First-principles data

zincblende SnC(110) surface, 8.9-Å-thick slab passivated with hydrogen by WC -> IP 4.4 eV
TiO2(10-11) surface (space group P3121, trigonal), 7.8 Å thick film by PBE -> IP 7.9 eV; vs observed: TiO2 (anatase, I41/amd): ionisation energy = 7.3 eV (valence band maximum relative to vacuum)
GaAlNP (space group P3m1, trigonal) by SevenNet-l3i5 (machine-learned potential) (remark: without LO-TO splitting) -> highest optical phonon frequency at Γ 498 cm^-1
orthorhombic CaH2(010) surface, 3.6 Å thick film by PBEsol (remark: doubtful: it includes the strain energy of another functional's geometry) -> surface formation energy 0.6 J/m^2
Au5CuSn6 (space group C2/m, monoclinic) by PBEsol -> average DOS within approximately ±0.4 eV of the Fermi level 0.401 states/eV per atom
Li2TaNbO6 (space group R3, rhombohedral) by PBE0 -> calculated largest energy gap near the Fermi level 5.760 eV, calculated E_gap (HOMO-LUMO) 5.760 eV
beta-Si3N4(0001) surface (space group P63/m, hexagonal), 7.3 Å thick film by r2SCAN -> E_vac − E_CBM 3.6 eV; vs observed: Si3N4 (amorphous): electron affinity = 2.1 eV
TaNbC2 (space group P4/mmm, tetragonal) by optB86b-vdW (remark: doubtful: it includes the strain energy of another functional's geometry) -> formation energy -0.7 eV/atom
AlAsO4 (space group I-4, tetragonal), neutral antisite As on the Al sublattice, 30-atom simulation cell by PBEsol -> mean outward NN displacement Δr around the defect 0.030 Å, largest host-atom relaxation distance 0.731 Å
AuInO2 (space group R-3m, rhombohedral), neutral antisite Au on the In sublattice, 28-atom simulation cell by r2SCAN -> average DOS within approximately ±0.4 eV of the Fermi level 0.278 states/eV per atom
β-AlH3, neutral vacancy on the H sublattice, 64-atom simulation cell by r2SCAN+D3(BJ) (remark: doubtful) -> total magnetization of the cell 1 μ_B
NbMo5(010) surface (space group Cmmm, orthorhombic), 20.0 Å thick film by LDA -> surface formation energy 3.3 J/m^2
MoReS2Se2 (space group Cm, monoclinic), two-dimensional structure, layer count 1 by r2SCAN (remark: doubtful) -> work function 4.9 eV
HfZrTi2O8 (space group Imm2), V substituting for Ti (site 2 of 2), 1 in 6 by PBEsol (remark: doubtful) -> total magnetization of the cell 0.998 μ_B
Al2AsPO8 (space group I-4, tetragonal), neutral interstitial O, 24-atom supercell, elemental reference states by r2SCAN (remark: doubtful: it includes the strain energy of another functional's geometry) -> formation energy E_f 2.0 eV
Sc4In2AlGaN8 (space group Fmm2, orthorhombic) by PBEsol -> volume per atom 11 Å³ per atom
3R-MoSe2, two-dimensional structure, 3 layers thick by PBE+D3(BJ) -> cleavage energy 0.6 J/m^2
Sc3InGa2N6 (space group P2/m, monoclinic) by PET-MAD-S 1.6 (machine-learned potential) -> volume per atom 11 Å³ per atom
Pt4Se3S5, two-dimensional structure by HSE06@PBE (remark: doubtful) -> IP 6.5 eV
chalcopyrite CuInS2 by PBE+D4 (remark: doubtful: it includes the strain energy of another functional's geometry) -> formation energy -0.6 eV/atom; vs observed: formation enthalpy = -0.574 eV per atom (give or take 0.034, from 902 to 1,110 K, by Knudsen-cell mass spectrometry)
CoPdNi (space group P3m1), (11-20) surface, 5.2 Å film by vdW-DF2 -> work function 4.5 eV
δ-TiH2 (space group Fm-3m), V substituting for Ti, 1 in 8 by PBE (remark: doubtful: the average over energy may be far from the value at the Fermi level itself, and can even change the other way) -> average DOS within approximately ±0.4 eV of the Fermi level 0.498 states/eV per atom
Ga2NP (space group Pmn21, orthorhombic) by LDA -> formation energy -0.4 eV/atom
Ba2PCl(11-20) surface (space group R-3m, rhombohedral), 6.9 Å thick film by PBEsol -> calculated energy band gap 0.6 eV